DFT results

Ca3SnSe4 (#166) by G0W0 with spin-orbit coupling -> calculated band gap Eg 2.42 eV
K4CdAs2 (#166) by HSE06+D3 -> calculated band gap Eg 1.36 eV
calcium ferrite-type MgAl2O4 (Pnma) by HSE06 hybrid DFT -> calculated band gap Eg 7.18 eV
Pd2HfGa (#194) by r2SCAN meta-GGA -> calculated band gap Eg 0.00 eV
Na2PtH2F8 (C2/m) by DD-r²SCANH with spin-orbit coupling -> calculated band gap Eg 8.10 eV
La3Pd4 (R-3) by r²SCAN+rVV10 -> calculated band gap Eg 0.00 eV
GeSe (Cmcm) by HSE06 hybrid DFT -> calculated band gap Eg 0.77 eV; vs lab value: GeSe (Pnma): band gap = 1.08 eV (indirect)
Sr2AsBr (R-3m) by r²SCANh -> calculated band gap Eg 2.28 eV
double perovskite Sr2CaUO6 by DD-RSH-CAM with spin-orbit coupling -> calculated band gap Eg 5.76 eV
CaCd2Se2S (#36) by r²SCAN+rVV10 -> calculated band gap Eg 2.13 eV
Cu2BeGeSe4 (#82) by HSE06 hybrid DFT -> calculated band gap Eg 1.35 eV
stannite-type Cu2ZnSnS4 by r²SCANh -> calculated band gap Eg 1.06 eV
CdGaON (#29) by HSE06 hybrid DFT -> calculated band gap Eg 1.68 eV
K2ZnSnSe4 (I-42m) by HSE06 hybrid DFT -> calculated band gap Eg 2.76 eV
Mg15NiS16 (#139), NSP calculation by r²SCANh -> calculated band gap Eg 1.31 eV
CaCdW2O8 (#82) by r²SCAN+rVV10 -> calculated band gap Eg 3.67 eV
CdAlAsSe (#160) by DD-RSH-CAM with spin-orbit coupling -> calculated band gap Eg 2.22 eV
CuV2O6 (#2) by r²SCANh -> calculated band gap Eg 2.77 eV
ScVGe (#139) by r²SCAN+rVV10 -> calculated band gap Eg 0.00 eV
PtGeSe (#29) by DD-r²SCANH with spin-orbit coupling -> calculated band gap Eg 0.84 eV
Tm3O4Cl (#63) by HSE06 hybrid DFT (remark: 4f levels left out) -> calculated band gap Eg 5.77 eV
Mg24Zn7BeTe32 (#215) by HSEsol -> calculated band gap Eg 2.78 eV
Y4AsTe3 (#65) by r²SCAN+rVV10 -> calculated band gap Eg 0.00 eV
NaGeN (#186) by HSE06+D3 -> calculated band gap Eg 2.76 eV
Ba12Sr4PtTi15O48 (#8) by r²SCANh -> calculated band gap Eg 3.31 eV
Ag2GeS3 (#36) by DD-RSH-CAM with spin-orbit coupling -> calculated band gap Eg 2.05 eV; vs lab value: band gap = 1.98 eV (optical absorption edge)
ErCu2ScTe4 (#156) by HSE06 hybrid DFT (remark: 4f levels left out) -> calculated band gap Eg 0.95 eV
Na4AlHfSi2O8(PO4) (#9) by DD-RSH-CAM with spin-orbit coupling -> calculated band gap Eg 8.61 eV
Ca2CdO3 (#63) by HSE06 hybrid DFT -> calculated band gap Eg 3.07 eV
half-Heusler LiMgBi (#216) by HSE06 hybrid DFT -> calculated band gap Eg 1.12 eV; vs lab value: band gap = 0.4 eV (antifluorite type)
ZrWMoO8 (#156) by HSE06 hybrid DFT -> calculated band gap Eg 4.77 eV
dolomite-type SrSn(BO3)2 by HSE06 hybrid DFT -> calculated band gap Eg 5.77 eV